1. beta-Ag2Te (space group P21/c): BLYP (remark: it relaxed far from the starting structure) calculated E<sub>g</sub> (direct) 2.50 eV
2. K<sub>3</sub>Nb<sub>2</sub>AsSe<sub>11</sub> (space group Cc), on the r2SCAN+rVV10 structure: CAM-B3LYP calculated E<sub>g</sub> (direct) 4.66 eV
3. BaFeF<sub>4</sub> (space group Cmc2<sub>1</sub>): HSEsol calculated E<sub>g</sub> (direct) 3.80 eV
4. CuHg(SeO3)2 (space group P21/c), on the r2SCAN structure: TASK calculated E<sub>g</sub> (direct) 1.66 eV
5. monoclinic gallium(III) sulfide: OFR2 calculated E<sub>g</sub> (direct) 1.99 eV; vs observed: band gap = 3.05 eV (monoclinic, single crystal, 300 K, thermoreflectance)
6. zinc telluride (ZnTe), on the r2SCAN+rVV10 structure: PBE0 calculated E<sub>g</sub> (direct) 2.93 eV; vs observed: band gap = 2.25 eV (sphalerite, at Γ)
7. honeycomb lithium iridate: GGA-PBE calculated E<sub>g</sub> (direct) 0.27 eV; vs observed: band gap = 0.34 eV (optical conductivity onset)
8. NaYTe4O10 (space group P42/nbc), on the r2SCAN structure: B3LYP calculated E<sub>g</sub> (direct) 4.92 eV